crystal & symmetry & case & measured & method & remark & result \\
\hline
tetragonal Ge2NbO8Y & No. 82 & - & - & DFT-PBE & doubtful & hole effective mass (harmonic mean over directions) 1.635 m_0 \\
In3GaTe4 & I422 & +1.5% biaxial strain in the (001) plane & - & PET-MAD-S 1.6 (machine-learned potential) & - & volume 33 Å³/atom \\
In8SeSTe6 & Cmm2 & - & - & DFT-r2SCAN & - & cell length a 7.102 Å; b-axis length 12.04 Å; length of lattice vector c 12.00 Å; density ρ 5.811 g/cm3; nearest-neighbor distance averaged over all atoms 2.907 Å; shortest Te nearest-neighbour distance 2.824 Å \\
CsKO & F-43m & - & - & DFT (LDA) & - & conduction-band effective mass 0.35 m_0 \\
MoReSe4 & - & atomically thin sheet & - & DFT-PBE & - & cell length a 3.245 Å; b-axis length 5.788 Å; nearest-neighbor distance averaged over all atoms 2.524 Å; height difference Δz between the highest and lowest atoms 3.574 Å \\
cubic F6GeKNa & No. 216 & -1.5% biaxial strain in the (001) plane, other dimensions held & - & DFT-PBE & - & ΔE vs. the undeformed cell 2.412 meV atom⁻¹; avg. in-plane stress (+ = tension) -1.389 GPa \\
wurtzite boron nitride & - & -1% biaxial strain in the (10-10) plane & unstrained BN (F-43m): volume 5.91 Å³/atom (diffraction) & DFT-PBE & - & volume 6 Å³/atom \\
trigonal Lu2O2S (lutetium oxysulfide) & No. 164 & - & - & DFT-PBE & - & lowest Γ-point phonon frequency excluding acoustic modes (imaginary reported as negative) 101.7 cm-1; mean electronic dielectric constant ε∞ 5.048; n∞ (orientational average) 2.247; birefringence n∥ − n⊥ relative to the optic axis -0.016 \\
trigonal GeSi5 & No. 156 & +2% uniaxial strain along [0001], other dimensions held & - & DFT (LDA) & - & conduction-band effective mass 0.27 m_0 \\
WCo2 & I4/mmm & - & - & DFT-PBE & - & N(E) within ~0.2 eV of EF 1.242 states/eV per atom; avg. Fermi velocity vF 2.865 10⁵ m/s; spin polarisation of the electronic states near the Fermi level -38.36 %; largest atomic spin magnetic moment 1.134 μ_B \\
B20 CoGe & P213 & at 5 GPa & - & DFT (LDA) & - & volume 11 Å³/atom \\
rhombohedral Ca2ClF3 & No. 160 & at 2 GPa & - & HSE06@PBE & - & calculated band-gap energy 7.5 eV \\
hexagonal ordered Si0.5Ge0.5 & No. 187 & - & - & GW (G0W0 from PBE) & - & calculated smallest valence-to-conduction band gap at the same k-point 0.968 eV \\
eta-MgZn2 & P63/mmc & - & volume 16.23 Å³/atom (diffraction) & PET-OMat-S (machine-learned potential) & - & volume 17 Å³/atom \\
Ba3ZrTi2O9 & Cmm2 & at 2.5 GPa & - & DFT-PBEsol & - & largest Ba–ligand distance in the first coordination shell 2.955 Å; relative volume change -1.679 % \\
orthorhombic GeSSeSn & No. 26 & +1.5% uniaxial strain along [001] & - & rev-vdW-DF2 & - & calculated smallest valence-to-conduction band gap at the same k-point 1.093 eV \\
Ta5HfC3Si3 & Cm & - & - & SevenNet-0 (machine-learned potential) & without LO-TO splitting & highest optical phonon frequency at Γ 630 cm-1 \\
rhombohedral GePt2SiTi2 & No. 160 & +1.6% biaxial strain in the (0001) plane & - & DFT-PBE & - & cell length a 4.269 Å; length of lattice vector c 20.37 Å; density ρ 9.091 g/cm3; nearest-neighbor distance averaged over all atoms 2.552 Å; shortest Si nearest-neighbour distance 2.526 Å; largest Si–ligand distance in the first coordination shell 2.589 Å \\
Ti4V2CN & P-3m1 & - & - & DFT-PBEsol & - & ΔEf -0.6 eV atom⁻¹ \\
tetragonal lithium indium oxide & - & +1.2% biaxial strain in the (001) plane & - & DFT (LDA) & - & volume 11 Å³/atom \\
rock-salt calcium selenide & - & - & - & DFT-PBEsol & - & hole effective mass (harmonic mean over directions) 0.390 m_0 \\
tetragonal O6RuSnSr2 & No. 123 & at 5 GPa & - & PET-OMat-S (machine-learned potential) & - & volume 13 Å³/atom \\
As2Sb2SeTe5 & Pm & - & - & DFT-PBE & - & average nearest-neighbor distance at the 6-coordinate As site 2.916 Å \\
monoclinic Al6As5P & No. 6 & - & - & PET-OMat-S (machine-learned potential) & - & Debye temperature derived from elastic moduli 400.2 K \\